{"formula": "W-Rh compound WRh", "sg": "#51", "xc": "DFT-PBEsol", "DOS within ~0.2 eV of E_F [states/eV per atom]": 0.726, "avg. Fermi velocity v_F [10⁵ m/s]": 5.077, "G_H [GPa]": 162.9, "VRH Young's modulus [GPa]": 417.8, "direction-averaged ω_p [eV]": 6.768, "orientationally averaged ρλ figure of merit [10⁻¹⁶ Ω m²]": 6.710}
{"formula": "zinc-blende boron arsenide", "case": "-1% uniaxial strain along [001]", "expt.": "unstrained BAs (F-43m): smallest direct gap = 4.12 eV (298 K, ellipsometry)", "xc": "DSH", "calculated E_g^dir [eV]": 4.050}
{"formula": "Hf-Mn-Cu-Zn compound HfMn₃CuZn", "sg": "#160", "xc": "DFT-PBEsol", "formation energy [eV atom⁻¹]": 0.0}
{"formula": "CaMo2O5", "sg": "P21/m", "xc": "DFT (LDA)", "DOS within ~0.4 eV of E_F [states/eV per atom]": 0.437}
{"formula": "Sr3As2O8", "sg": "R-3m", "xc": "DFT-PBEsol", "average ε_∞": 3.439, "n_∞ (orientational average)": 1.855, "n_e − n_o": 0.018}
{"formula": "In₅N₃Sb₂", "sg": "#166", "xc": "DFT (r2SCAN)", "remark": "without LO-TO splitting", "highest Γ-point phonon frequency [cm^-1]": 491}
{"formula": "hafnium diantimonide (HfSb₂)", "sg": "#129", "case": "+6.75% shear strain between [110] and [001]", "xc": "DFT-PBEsol", "calculated band gap [eV]": 0.0}
{"formula": "Tl₂H₂IBr₃", "sg": "#42", "xc": "DFT-PBEsol", "m_h* (harmonic average over directions) [m0]": 0.468, "G_H [GPa]": 6.49, "VRH Young's modulus [GPa]": 17.18, "highest zone-center phonon frequency of the computed cell [cm^-1]": 1121, "mixing energy relative to TlHBr₂ and TlHI₂ in the I4/mcm structure [meV atom⁻¹]": 4.395, "ν_VRH": 0.323}
{"formula": "Ca2Pd", "sg": "I4/mmm", "xc": "SevenNet-0 (machine-learned potential)", "lowest q = 0 optical phonon frequency ν_opt (minus sign if imaginary) [cm^-1]": 90.03}
{"formula": "Cu₂CdSiS₄", "sg": "#121", "xc": "MACE-MPA-0+D3(BJ) (machine-learned potential)", "G_H [GPa]": 25.49, "VRH Young's modulus [GPa]": 69.10, "C11 [GPa]": 106.7, "C12 [GPa]": 78.23, "C13 [GPa]": 67.63, "C33 [GPa]": 86.88}
{"formula": "Ge₃S₃Se₂Te", "sg": "#156", "xc": "hybrid DFT (HSE06)", "calculated band gap [eV]": 0.0}
{"formula": "InSiP", "sg": "#160", "xc": "MACE-MPA-0 (machine-learned potential)", "formation energy [eV atom⁻¹]": -0.1}
{"formula": "Hf₂ZrS₂Se₄", "sg": "#156", "xc": "DFT (LDA)", "remark": "doubtful: it includes the strain energy of another functional's geometry", "formation energy [eV atom⁻¹]": -1.4}
{"formula": "Pd-Cu-Ga compound PdCuGa₄", "sg": "#123", "xc": "DFT (r2SCAN)", "basal-plane resistivity due to electron-phonon scattering at 300 K [micro-ohm cm]": 9.856, "c-axis resistivity due to electron-phonon scattering at 300 K [micro-ohm cm]": 11.63, "λ_e-ph": 0.564, "electronic mean free path at T = 300 K [nm]": 9.082}
{"formula": "LuAlB₂O₆", "sg": "#148", "xc": "MACE-MPA-0 (machine-learned potential)", "C44 [GPa]": 74.74, "ν_VRH": 0.277, "speed of sound (longitudinal, polycrystalline) [km/s]": 7.357, "aggregate shear-wave velocity V_S [km/s]": 4.087, "θ_D^el [K]": 639.2}
{"formula": "tantalum pentoxide (Ta₂O₅)", "sg": "#65", "case": "+1% biaxial strain in the (001) plane", "expt.": "unstrained Ta2O5 (Pmmm): volume = 12.73 Å³/atom (diffraction)", "xc": "DFT (LDA)", "atomic volume [Å3/atom]": 14}
{"formula": "Zn4SnGeO8", "sg": "C2/m", "xc": "rigid-ion Morse (force field)", "θ_D^el [K]": 473.3}
{"formula": "ordered Cd₀.₂₅Zn₀.₇₅Se₀.₅Te₀.₅", "sg": "#8", "case": "+2.4% biaxial strain in the (001) plane", "xc": "hybrid DFT (HSE06)", "lowest q = 0 optical phonon frequency ν_opt (minus sign if imaginary) [cm^-1]": 42.90}
{"formula": "magnesium silver indium selenide (Mg₂AgInSe₄)", "sg": "#121", "case": "-1.5% biaxial strain in the (100) plane", "xc": "hybrid DFT (HSE06)", "calculated E_g^dir [eV]": 2.167, "E(ε) − E(0) [meV atom⁻¹]": 1.747, "half-trace of the in-plane stress tensor (compression negative) [GPa]": -0.690}
{"formula": "Hf-Sn compound Hf₂Sn", "sg": "#65", "case": "+2% biaxial strain in the (100) plane", "xc": "DFT (r2SCAN)", "DOS within ~0.2 eV of E_F [states/eV per atom]": 0.658, "E(ε) − E(0) [meV atom⁻¹]": 7.166, "half-trace of the in-plane stress tensor (compression negative) [GPa]": 2.602}
{"formula": "tantalum tungsten vanadium sulfide (TaWV₂S₈)", "sg": "#25", "xc": "rVV10", "remark": "without LO-TO splitting", "highest Γ-point phonon frequency [cm^-1]": 395}
{"formula": "NaInGeF₆", "sg": "#149", "case": "on the lattice of NaInSnF6", "xc": "DFT-PBEsol", "remark": "without LO-TO splitting", "highest Γ-point phonon frequency [cm^-1]": 557}
{"formula": "aluminum nitride (AlN)", "sg": "#160", "expt.": "AlN (F-43m): smallest direct gap = 5.93 eV (film, spectroscopic ellipsometry)", "xc": "r2SCAN+D3(BJ)", "calculated E_g^dir [eV]": 4.937}
{"formula": "Rb2HfFBr5", "sg": "I4mm", "xc": "DFT-PBEsol", "remark": "doubtful", "electron band mass [m0]": 1.31}
{"formula": "Zn4Cu", "sg": "I4/mmm", "case": "on the lattice of Pt4Cu", "xc": "BEEF-vdW", "calculated band gap [eV]": 0.0}
{"formula": "ordered In₀.₂₅Ga₀.₇₅P₀.₇₅As₀.₂₅", "sg": "#8", "xc": "DFT (r2SCAN)", "atomic volume [Å3/atom]": 22}
{"formula": "lithium calcium yttrium fluoride (LiCaYF₆)", "sg": "#143", "xc": "DFT-PBEsol", "C33 [GPa]": 164.7, "C44 [GPa]": 56.50, "ν_VRH": 0.286, "speed of sound (longitudinal, polycrystalline) [km/s]": 5.860, "aggregate shear-wave velocity V_S [km/s]": 3.209, "θ_D^el [K]": 474.7}
{"formula": "Sr2CaMoO6", "sg": "C2/m", "xc": "revTPSS", "electron band mass [m0]": 0.97}
{"formula": "Ag2CdSiSe3Te", "sg": "Cm", "case": "+3% biaxial strain in the (100) plane, other dimensions held", "xc": "SOGGA", "E(ε) − E(0) [meV atom⁻¹]": 15.01, "half-trace of the in-plane stress tensor (compression negative) [GPa]": 3.075}
{"formula": "titanium vanadium molybdenum nitride (Ti₂VMoN₂)", "sg": "#44", "case": "-3% uniaxial strain along [001]", "xc": "HISS+SOC", "calculated band gap [eV]": 0.0}
{"formula": "barium calcium gold arsenide (BaCaAuAs)", "sg": "#216", "xc": "SevenNet-l3i5 (machine-learned potential)", "atomic volume [Å3/atom]": 29}
{"formula": "CdZn₂PBr₃", "sg": "#6", "xc": "evGW@r2SCAN", "calculated band gap [eV]": 3.6}